hexagonal-diamond Ge (P63/mmc, no. 194), substitutional Sn (Sn_Ge), 1-in-36 replacement / WC (remark: doubtful: it includes the strain energy of another functional's geometry) / ΔE_sub 0.2 eV
triclinic Bi4Sb4SeSTe10 (P1, no. 1) / DFT (LDA) / density ρ 7.362 g/cm³ / average nearest-neighbor distance 2.925 Å / a-axis lattice constant 8.455 Å / b 8.458 Å / unit-cell parameter c 10.15 Å / mean nearest-neighbour (NN) distance of selenium for a coordination number of 3 2.836 Å
Mn4CoNiCu2Sb4 (I-42m) / DFT-PBEsol / average volume per atom 17 Å³/atom
monoclinic Al3In3Cu2Co2 (Pm, no. 6) / DFT-PBE / density ρ 6.741 g/cm³ / average nearest-neighbor distance 2.515 Å / a-axis lattice constant 5.173 Å / b 4.227 Å / unit-cell parameter c 7.552 Å / β angle of the conventional unit cell 90.46 degrees
alpha-GeSe (Pnma, no. 62), sheet, thickness of 4 layers / HSE06@PBE / theoretical band gap E_g 1.5 eV [measured: GeSe (Pnma): band gap 1.26 eV (nanostructure, 4 layers, diffuse reflectance)]
cubic In2Sc6CN (Fm-3m, no. 225) / DFT-r2SCAN / near-Fermi-level density of states (DOS, window half-width ≈ 0.4 eV) 0.321 states/eV per atom
ε-MoO3, sheet, thickness of 2 layers / vdW-DF-cx / E_vac − E_CBM 6.7 eV [measured: MoO3 (Pnma): electron affinity 6.4 eV]
monoclinic Sb4SeTe5(010) surface (C2/m, no. 12), t_film = 8.5 Å / DFT-HSE06 / theoretical band gap E_g 1.1 eV
rhombohedral CdMgTe2(11-20) surface (R3m, no. 160), t_film = 7.0 Å / DFT (LDA) (remark: doubtful: it includes the strain energy of another functional's geometry) / surface energy σ 0.5 J m⁻²
monoclinic TaNO(001) surface (C2/m, no. 12), t_film = 6.4 Å / MACE-MPA-0 (machine-learned potential) / surface energy σ 1.0 J m⁻²
4H-ZnS, Ga incorporated on the Zn sublattice (Ga_Zn) (site 1 of 2), 1-in-16 replacement / MACE-MPA-0 (machine-learned potential) / ΔE_sub 0.5 eV
monoclinic MoSSe (C2/m, no. 12), sheet, thickness of 2 layers / BLYP / theoretical direct gap E_g,dir 1.534 eV
monoclinic SnZrS4 (P2/m, no. 10) / MACE-MPA-0+D3(BJ) (machine-learned potential) / B_0 47 GPa
orthorhombic CaBr2, I incorporated on the Br sublattice (I_Br), 1-in-16 replacement / LAK (remark: doubtful: it includes the strain energy of another functional's geometry) / ΔE_sub 0.8 eV
hexagonal Sn3Sc(0001) surface (P63/mmc, no. 194), t_film = 11.3 Å / DFT-r2SCAN / WF 3.9 eV
monoclinic Mo4S4SeTe3 (Pm, no. 6), neutral Se on the Te site (Se_Te) (site 3 of 3), 24-atom supercell, elemental reference states / r²SCAN+D3(BJ) / energy of formation -0.7 eV
3R-MoSe2 (R3m, no. 160) / r²SCAN+rVV10 (remark: doubtful: it includes the strain energy of another functional's geometry) / enthalpy of formation -0.7 eV/atom [measured: MoSe2 (P63/mmc): formation enthalpy -234.2 kJ/mol (powder, 298.15 K, fluorine-combustion calorimetry)]
monoclinic GeSi2N4 (Cc, no. 9), neutral Si vacancy (V_Si) (site 2 of 2), 28 atoms per supercell / DFT-PBEsol / net magnetic moment of the simulation cell (spin only) 4 μ_B / largest single-site spin moment (m_max) 0.435 μ_B
trigonal CrPtSb2 (P-3m1, no. 164) / DFT-PBEsol / a-axis lattice constant 4.127 Å / unit-cell parameter c 5.445 Å / density ρ 10.14 g/cm³ / average nearest-neighbor distance 2.733 Å / minimum interatomic distance 2.723 Å
SnTiZrHfS8, sheet / DFT-PBEsol / hole conductivity effective mass (directional harmonic mean) 0.329 mₑ / alloy formation energy referenced to the corresponding Hf2TiSnS8 and Zr2TiSnS8 sheets -1.117 meV/atom
monoclinic GaAlIn3ScY2N8 (Cm, no. 8) / DFT (LDA) (remark: doubtful: the cell and its end members may not have kept one structure) / ΔE_mix vs. Cm Y3In3AlGaN8 and Cm Sc3In3AlGaN8 21.92 meV/atom
rhombohedral Hg5SSe4(11-20) surface (R3m, no. 160), t_film = 4.3 Å / WC / E_vac − E_CBM 4.2 eV
rocksalt ScN(001) surface, t_film = 6.8 Å / DFT-PBE / ionization energy 3.5 eV
ScNbSi2 (Pmn21), (100) surface, 7.4 Å film / DFT-HSE06 / WF 3.8 eV